DFT results

formula; symmetry; system; lab value; method; remark; result
B2 RuZr; Pm-3m; -; -; DFT (PBEsol); -; "density of states within about 0.2 eV of the Fermi level 0.313 states/eV per atom; mean Fermi velocity 6.797 10⁵ m/s; shear modulus (Hill average) 86.55 GPa; Young's modulus (Hill average) 226.8 GPa; elastic constant C11 358.7 GPa; elastic constant C12 119.7 GPa"
hexagonal close-packed Mg; -; at 6 gigapascals; -; DFT (PBEsol); -; "density of states within about 0.2 eV of the Fermi level 0.372 states/eV per atom; mean Fermi velocity 9.714 10⁵ m/s; Drude plasma energy (mean over directions) 7.639 eV; Drude plasma energy (in the basal plane) 7.498 eV; Drude plasma energy (along c) 7.914 eV; resistivity times mean free path, ρλ (mean over directions) 9.560 10⁻¹⁶ Ω m²"
W; P6/mmm; -; W (Im-3m): plasma energy 7 eV (infrared surface-wave interferometry), plasma energy 6.4 eV, product of resistivity and mean free path 10.1 10⁻¹⁶ Ω m² (film, by Fuchs' model, Fuchs-Sondheimer fit of resistivity against thickness); r2SCAN meta-GGA; -; "density of states within about 0.2 eV of the Fermi level 1.246 states/eV per atom; mean Fermi velocity 3.690 10⁵ m/s; Drude plasma energy (mean over directions) 6.529 eV; Drude plasma energy (in the basal plane) 5.372 eV; Drude plasma energy (along c) 8.375 eV; resistivity times mean free path, ρλ (mean over directions) 5.662 10⁻¹⁶ Ω m²"
MoRuSi; F-43m; -; -; rev-vdW-DF2; -; "density of states within about 0.2 eV of the Fermi level 0.178 states/eV per atom; mean Fermi velocity 3.528 10⁵ m/s"
Al; Fm-3m; (111) plane strained biaxially by +1.6%; unstrained Al (Fm-3m): plasma energy 15.1 eV (Drude plasma energy), plasma energy 15.2 eV (from fit of measured dielectric function to free-electron model, optical), plasma energy 12.5 eV (298 K, intraband Drude strength, optical), product of resistivity and mean free path 7.6 10⁻¹⁶ Ω m² (single crystal, by Fuchs' model, residual resistivity against thickness); DFT (PBEsol); -; "density of states within about 0.2 eV of the Fermi level 0.397 states/eV per atom; mean Fermi velocity 14.79 10⁵ m/s; Drude plasma energy (mean over directions) 12.46 eV; Drude plasma energy (in the basal plane) 12.62 eV; Drude plasma energy (along c) 12.14 eV; resistivity times mean free path, ρλ (mean over directions) 5.020 10⁻¹⁶ Ω m²"
AuCu3-type YSn3; Pm-3m; -; -; DFT (PBEsol); -; "density of states within about 0.2 eV of the Fermi level 0.547 states/eV per atom; mean Fermi velocity 7.361 10⁵ m/s; Drude plasma energy (mean over directions) 7.504 eV; resistivity times mean free path, ρλ (mean over directions) 9.003 10⁻¹⁶ Ω m²"
WGeSi; P4/nmm; -; -; DFT (PBE); -; density of states within about 0.2 eV of the Fermi level 0.166 states/eV per atom
Li2AgPb; F-43m; -; -; DFT-LDA; -; "density of states within about 0.2 eV of the Fermi level 0.256 states/eV per atom; mean Fermi velocity 10.46 10⁵ m/s"
OsO2; P42/mnm; -4.5% biaxial strain in the (110) plane, other dimensions held; -; DFT (PBE); -; "density of states within about 0.2 eV of the Fermi level 0.538 states/eV per atom; energy relative to the unstrained cell 129.1 meV/atom; mean in-plane stress, positive in tension -46.40 GPa"
Mo2AsP; P-6m2; -; -; DFT (PBEsol); -; "density of states within about 0.2 eV of the Fermi level 0.426 states/eV per atom; mean Fermi velocity 5.782 10⁵ m/s; shear modulus (Hill average) 129.3 GPa; Young's modulus (Hill average) 324.3 GPa; elastic constant C11 326.6 GPa; elastic constant C12 125.1 GPa"
TiTaCN; P4/mmm; -; -; DFT (PBE); -; "density of states within about 0.2 eV of the Fermi level 0.356 states/eV per atom; mean Fermi velocity 7.686 10⁵ m/s"
VPd2; Immm; -; -; r²SCAN+rVV10; -; "density of states within about 0.2 eV of the Fermi level 0.781 states/eV per atom; mean Fermi velocity 4.267 10⁵ m/s"
RuCoSi2; P4/mmm; -; -; DFT-LDA; -; "density of states within about 0.2 eV of the Fermi level 0.457 states/eV per atom; mean Fermi velocity 3.887 10⁵ m/s"
rock-salt TiN; Fm-3m; -; plasma energy 7 eV; DFT (PBE); -; "density of states within about 0.2 eV of the Fermi level 0.431 states/eV per atom; mean Fermi velocity 6.907 10⁵ m/s; Drude plasma energy (mean over directions) 7.624 eV; resistivity times mean free path, ρλ (mean over directions) 6.061 10⁻¹⁶ Ω m²"
L12 Ag3Au; Pm-3m; -; -; BLYP; doubtful; "density of states within about 0.2 eV of the Fermi level 0.314 states/eV per atom; mean Fermi velocity 10.10 10⁵ m/s"
AuCu3-type YIn3; -; (001) plane strained biaxially by -1.5%; -; DFT (PBE); -; "density of states within about 0.2 eV of the Fermi level 0.452 states/eV per atom; energy relative to the unstrained cell 6.335 meV/atom; mean in-plane stress, positive in tension -1.823 GPa"
IrAl3; P63/mmc; (0001) plane strained biaxially by -4.5%; -; r²SCAN+SOC; -; "density of states within about 0.2 eV of the Fermi level 0.203 states/eV per atom; energy relative to the unstrained cell 97.96 meV/atom; mean in-plane stress, positive in tension -25.10 GPa"
Na2F; P-3m1; -; -; DFT (PBEsol); -; "density of states within about 0.2 eV of the Fermi level 0.160 states/eV per atom; mean Fermi velocity 8.179 10⁵ m/s; Drude plasma energy (mean over directions) 3.838 eV; Drude plasma energy (in the basal plane) 4.659 eV; Drude plasma energy (along c) 0.880 eV; resistivity times mean free path, ρλ (mean over directions) 28.19 10⁻¹⁶ Ω m²"
YC6; Pm-3m; -; -; DFT (PBE); -; density of states within about 0.2 eV of the Fermi level 0.277 states/eV per atom
Cu; Fm-3m; at 4 GPa; Cu (Fm-3m) at ambient pressure: plasma energy 8.8 eV (Drude fit to optical data); DFT (PBEsol); -; "density of states within about 0.2 eV of the Fermi level 0.294 states/eV per atom; mean Fermi velocity 10.94 10⁵ m/s; Drude plasma energy (mean over directions) 9.175 eV; resistivity times mean free path, ρλ (mean over directions) 6.424 10⁻¹⁶ Ω m²"
RbN2; I4/mmm; -; -; r2SCAN meta-GGA; -; "density of states within about 0.2 eV of the Fermi level 0.632 states/eV per atom; mean Fermi velocity 3.445 10⁵ m/s; Drude plasma energy (mean over directions) 3.459 eV; Drude plasma energy (in the basal plane) 2.942 eV; Drude plasma energy (along c) 4.311 eV; resistivity times mean free path, ρλ (mean over directions) 16.67 10⁻¹⁶ Ω m²"
HfTaCN; P3m1; -; -; DFT (PBE); -; "density of states within about 0.2 eV of the Fermi level 0.196 states/eV per atom; mean Fermi velocity 5.005 10⁵ m/s"
Ti2MoAl5; P4/mmm; -; -; r2SCAN meta-GGA; doubtful: the average over energy may be far from the value at the Fermi level itself, and can even change the other way; density of states within about 0.2 eV of the Fermi level 0.501 states/eV per atom
Pd; Fm-3m; -; plasma energy 6.5 eV (crystalline, Drude range up to 0.16 eV, damping 0.16 eV, optical); r2SCAN meta-GGA; -; "density of states within about 0.2 eV of the Fermi level 2.044 states/eV per atom; mean Fermi velocity 2.924 10⁵ m/s; Drude plasma energy (mean over directions) 7.288 eV; resistivity times mean free path, ρλ (mean over directions) 4.483 10⁻¹⁶ Ω m²"